{"compound": "Cs3CdTe3", "space_group": "C2/m, no. 12", "method": "r2SCAN+rVV10", "calculated density [g/cm³]": 4.84, "E_compound − E_competing phases [meV per atom]": 47, "cohesive energy [eV/atom]": 2.64}
{"compound": "Ba3Sb2O", "space_group": "Pbam", "system": "(010) surface", "method": "r2SCAN+rVV10", "surface energy per unit area [J/m²]": 0.6}
{"compound": "CoNi", "space_group": "Pmma, no. 51", "lab value": "CoNi (fcc, Fm-3m): shear modulus = 69.6 GPa, Young's modulus = 183.4 GPa (tensile test)", "method": "r2SCAN meta-GGA", "shear modulus [GPa]": 95, "modulus of elasticity [GPa]": 250}
{"compound": "Cu2CdGeTe2Se2", "space_group": "C2, no. 5", "method": "r2SCAN+rVV10", "calculated band-gap energy [eV]": 0.2}
{"compound": "ThCo2Sn2", "space_group": "P4/nmm", "method": "r2SCAN meta-GGA", "bulk modulus K [GPa]": 103}
{"compound": "zinc pyrovanadate", "space_group": "P-1, no. 2", "lab value": "Zn2V2O7 (C2/c): bulk modulus = 58 GPa (powder, synchrotron XRD under pressure)", "method": "r2SCAN meta-GGA", "bulk modulus K [GPa]": 109}
{"compound": "FeNi4Pt4", "space_group": "I4/mmm", "method": "r2SCAN meta-GGA", "largest site-resolved magnetic moment [μ_B]": 3.34, "μ_0M [T]": 0.81, "modulus of the electron spin polarization P(E_F) [%]": 48, "energy advantage of parallel spin alignment over the best alternative arrangement [meV per magnetic atom]": 40}
{"compound": "TiBe8Sn7As16", "space_group": "I-4", "system": "(211) surface", "method": "r2SCAN meta-GGA", "surface energy per unit area [J/m²]": 0.9}